Calculated properties

With DFT-PBEsol, we obtain for Os2O5 in C2/m (remark: without LO-TO splitting) a top zone-centre optical mode of 867 cm⁻¹.
Calculations on tetragonal ordered Sn0.5Ge0.5O2 in #119 (under biaxial strain of +1% in the (001) plane) with DFT-PBEsol (remark: without LO-TO splitting) yield a top zone-centre optical mode of 759 cm⁻¹.
With DFT-r2SCAN, we obtain for hexagonal CaCuSb in #194 (in the unit cell of CaCuAs) (remark: without LO-TO splitting) a top zone-centre optical mode of 289 cm⁻¹.
Calculations on CaZrBi2 in R-3m (+2.4% uniaxial strain along [1-100]) with DFT-r2SCAN (remark: without LO-TO splitting) yield a top zone-centre optical mode of 180 cm⁻¹.
Calculations on trigonal W2Al in #164 with HISS+SOC (remark: without LO-TO splitting) yield a top zone-centre optical mode of 322 cm⁻¹.
With DFT-HSE06, we obtain for orthorhombic Sc3NiCu2 in #65 (remark: without LO-TO splitting) a top zone-centre optical mode of 243 cm⁻¹.
In the lab, BaO2 (I4/mmm) shows a highest zone-centre phonon of 843 cm⁻¹ (powder, Raman). With DFT-r2SCAN, we obtain for orthorhombic BaO2 in #63 (remark: without LO-TO splitting) a top zone-centre optical mode of 887 cm⁻¹.
Calculations on trigonal Mo2Zn in #164 with DFT-PBEsol (remark: without LO-TO splitting) yield a top zone-centre optical mode of 228 cm⁻¹.
With DFT-r2SCAN, we obtain for rhombohedral GePb3C3Sn in #160 (remark: without LO-TO splitting) a top zone-centre optical mode of 621 cm⁻¹.
With PET-MAD-S 1.6 (machine-learned potential), we obtain for tetragonal HfNi2Si2 in #139 (remark: without LO-TO splitting) a top zone-centre optical mode of 528 cm⁻¹.
Calculations on rhombohedral InGa2BN4 in #160 with GFN1-xTB (tight binding) (remark: without LO-TO splitting) yield a top zone-centre optical mode of 981 cm⁻¹.
Calculations on monoclinic ScYTl2Te3S in #6 with PET-MAD-S 1.6 (machine-learned potential) (remark: without LO-TO splitting) yield a top zone-centre optical mode of 251 cm⁻¹.
Calculations on tetragonal CoPt3 in #139 with EAM (force field) (remark: without LO-TO splitting) yield a top zone-centre optical mode of 206 cm⁻¹.
Calculations on InGa2AlSb4 in P-42m (+2% biaxial strain in the (001) plane) with DFT-PBEsol (remark: without LO-TO splitting) yield a top zone-centre optical mode of 296 cm⁻¹.
Calculations on triclinic ordered In1.25Ga0.25Al0.5O3 in #1 (under biaxial strain of +3% in the (100) plane) with DFT-r2SCAN (remark: without LO-TO splitting) yield a top zone-centre optical mode of 709 cm⁻¹.
With DFT-PBEsol, we obtain for tetragonal SrNi2Si2 in #139 (under biaxial strain of -1.2% in the (001) plane) (remark: without LO-TO splitting) a top zone-centre optical mode of 361 cm⁻¹.